DFT results

compound  symmetry  case  measured  method  remark  average volume per atom [Å^3/atom]
tetragonal HfAl<sub>2</sub>BaO<sub>6</sub>  P4/mmm  -  -  r2SCAN meta-GGA  -  10.4
C24H16S2  P21  at 1 GPa  C24H16S2 (P21) at ambient pressure: volume = 10.48 Å³/atom (293 K, diffraction)  rVV10  -  9.4
orthorhombic La<sub>6</sub>GeAs<sub>2</sub>  Amm2  -  -  GGA-PBEsol  doubtful: it relaxed to a cell whose proportions differ from the given one's by over 8%  27.5
Fe3Se4  C2/m  -3% uniaxial strain along [100]  unstrained Fe3Se4 (C2/m): volume = 17.70 Å³/atom (diffraction)  GGA-PBEsol  -  14.9
triclinic C<sub>13</sub>H<sub>16</sub>Ru  P-1  at 8 GPa  C13H16Ru (P-1) at ambient pressure: volume = 8.54 Å³/atom (100 K, diffraction)  SCAN+rVV10  -  6.5
MgLaYAl  P-43m  -  -  GGA-PBEsol  -  26.2
orthorhombic HgPt<sub>2</sub>Ca<sub>2</sub>  Immm  -  -  r2SCAN meta-GGA  -  22.3
tetragonal In<sub>4</sub>Sc<sub>2</sub>Ca  I4/mmm  -  -  GGA-PBEsol  -  24.0
C4H10F4PbS2  P21/c  -  -  rVV10  -  10.8
rhombohedral B<sub>7</sub>Bi<sub>3</sub>As<sub>2</sub>Sb<sub>2</sub>  R3m  -  -  r2SCAN meta-GGA  -  17.9
orthorhombic MgCs<sub>2</sub>IBr<sub>3</sub>  Immm  at 1.5 GPa  -  SevenNet-0 (machine-learned potential)  -  38.0
trigonal Al<sub>3</sub>Ga<sub>2</sub>InN<sub>6</sub>  P3m1  -  -  SevenNet-0 (machine-learned potential)  -  11.8
monoclinic CuGeSiP<sub>3</sub>  Cm  -0.75% biaxial strain parallel to (100)  -  GGA-PBEsol  -  18.2
rhombohedral Si<sub>3</sub>Te<sub>4</sub>  R-3m  -  -  rev-vdW-DF2  -  25.8
tetragonal TiHf<sub>3</sub>Ba<sub>4</sub>O<sub>11</sub>  P4mm  -  -  MACE-MPA-0 (machine-learned potential)  -  15.4
rhombohedral Sn<sub>5</sub>ZrN<sub>8</sub>  R-3m  -  -  GGA-PBEsol  -  13.2
FeAu  Pm-3m  -  -  r2SCAN meta-GGA  not the ground state  15.3
orthorhombic In<sub>3</sub>BP<sub>4</sub>  Imm2  -1.2% biaxial strain parallel to (001)  -  GGA-PBEsol  -  22.1
hexagonal SiC  P6<sub>3</sub>/mmc  -  SiC (24-layer polytype, R3m): volume = 10.37 Å³/atom (diffraction)  GFN1-xTB (tight binding)  -  15.5
orthorhombic ordered In<sub>0.5</sub>Ga<sub>0.5</sub>Te  I222  at 2 GPa  -  r²SCAN+rVV10  -  28.1
orthorhombic CrHf<sub>2</sub>Si<sub>6</sub>  C222  -  -  MACE-MPA-0 (machine-learned potential)  -  14.9
orthorhombic NiFe<sub>2</sub>  Immm  +1% biaxial strain parallel to (010)  -  MEAM (force field)  doubtful: it relaxed to a cell whose proportions differ from the given one's by over 8%  11.8
tetragonal SnRh<sub>6</sub>Hf  P4/mmm  -  -  PET-OMat-S (machine-learned potential)  -  15.4
tetragonal CrMo<sub>8</sub>  I4/mmm  -1% biaxial strain parallel to (001)  -  GGA-PBEsol  -  14.7
orthorhombic GaZn<sub>2</sub>Y  Cmcm  -  -  r2SCAN meta-GGA  -  18.2
orthorhombic TlRb<sub>2</sub>As  Amm2  -  -  GGA-PBEsol  -  38.8
orthorhombic ordered Mg<sub>0.25</sub>Hg<sub>0.25</sub>Zn<sub>0.5</sub>Te  Amm2  +2% biaxial strain parallel to (010)  -  GGA-PBEsol  -  31.5
rhombohedral ordered RhSbSe<sub>0.25</sub>S<sub>0.75</sub>  R3  -  -  HSE06 hybrid DFT  -  18.6
tetragonal FeTa<sub>2</sub>Si<sub>2</sub>  P4/mbm  -  -  GGA-PBEsol  -  14.0
hcp Fe  -  +1% [1-100] uniaxial strain  unstrained Fe (Im-3m): volume = 11.70 Å³/atom (8 K, diffraction)  r²SCAN+rVV10  -  9.8
rhombohedral Sn<sub>2</sub>InPd<sub>3</sub>Sb<sub>6</sub>  R-3  -  -  MACE-MPA-0 (machine-learned potential)  -  25.2
BaSrCdLaTe4  P2/m  -  -  GGA-PBEsol  -  34.5